Computed values

- (100) intermetallic Co3Pt2Ni4 surface in C2/m, 11.4 Å slab: PBEsol total magnetic moment per atom 1.01 Bohr magnetons per atom
- BaRuPtO6 (barium ruthenium platinum oxide) in P312, (11-20) facet, 10.5 Å slab: optB88-vdW total magnetic moment per atom 0.11 Bohr magnetons per atom
- Sr2FeTaO6 (strontium iron tantalum oxide), (010) slab, film thickness ~11 Å: HISS (remark: not the ground state) total magnetic moment per atom 0.50 Bohr magnetons per atom
- (001) B1 neodymium phosphide surface, 8.7 Å slab: r2SCAN total magnetic moment per atom 1.50 Bohr magnetons per atom
- LiUN2 (lithium uranium nitride) in I4_1/amd: TASK total magnetic moment per atom 0.25 Bohr magnetons per atom
- intermetallic Mn2Ga5 in P4/mbm: BEEF-vdW total magnetic moment per atom 0.64 Bohr magnetons per atom [measured: saturation moment per atom 0.3871 μB (magnetisation measurement)]
- (001) MoGe2O6 surface in C2/c, 10.6 Å slab: LDA (remark: doubtful: the run may have ended in a false, metastable or unconverged electronic or spin state) total magnetic moment per atom 0.00 Bohr magnetons per atom
- MnMoP2 (manganese molybdenum phosphide) in P6_3/mmc: r2SCAN total magnetic moment per atom 0.61 Bohr magnetons per atom
- CuMoO4 (copper(II) molybdate) in Cmcm, (110) facet, 14.4 Å slab: HSE06 total magnetic moment per atom 0.28 Bohr magnetons per atom
- MnCr2TaO8, (010) film, about 10 Å thick (on the ordered crystal's own axes): HSE06 (remark: not the ground state) total magnetic moment per atom 0.67 Bohr magnetons per atom
- (100) intermetallic Fe3Pt4Ni2 surface in C2/m, 11.8 Å slab: r2SCAN total magnetic moment per atom 1.45 Bohr magnetons per atom
- Rb2AgNiF6 in Fm-3m, (110) surface, 11.9 Å film: r2SCAN total magnetic moment per atom 0.10 Bohr magnetons per atom
- Ca2MnN3 (calcium manganese nitride) in P-1: BEEF-vdW total magnetic moment per atom 0.15 Bohr magnetons per atom
- VCl3 (vanadium(III) chloride) in R-3: rev-vdW-DF2 total magnetic moment per atom 0.50 Bohr magnetons per atom
- Ni4Zn in I4/m, (101) surface, 8.9 Å film: PBEsol total magnetic moment per atom 0.34 Bohr magnetons per atom
- (11-20) intermetallic Fe3Ga2 surface in R-3m, 4.0 Å slab: r2SCAN total magnetic moment per atom 1.61 Bohr magnetons per atom
- MnFe3Ni in I4mm: r2SCAN total magnetic moment per atom 2.53 Bohr magnetons per atom
- Fe9Se2S6 in I4/mmm: HSE06 (remark: doubtful) total magnetic moment per atom 1.43 Bohr magnetons per atom
- CoCu3 in P-6m2, (11-20) surface, 7.5 Å film: AM05 total magnetic moment per atom 0.41 Bohr magnetons per atom
- (110) intermetallic Hf4ZrCo5 surface in P4/mmm, 8.8 Å slab: r²SCAN+rVV10 total magnetic moment per atom 0.26 Bohr magnetons per atom
- intermetallic Ti6Mo2Al3Co in Cmmm: r2SCAN total magnetic moment per atom 0.09 Bohr magnetons per atom
- (100) intermetallic CrPd8 surface in I4/mmm, 4.1 Å slab: PBEsol (remark: not the ground state) total magnetic moment per atom 0.34 Bohr magnetons per atom
- intermetallic FeIr5 in Cm: r2SCAN total magnetic moment per atom 0.60 Bohr magnetons per atom
- Ba3MnN3 (barium manganese nitride) in P6_3/m, (0001) facet, 5.4 Å slab: r²SCAN+SOC total magnetic moment per atom 0.14 Bohr magnetons per atom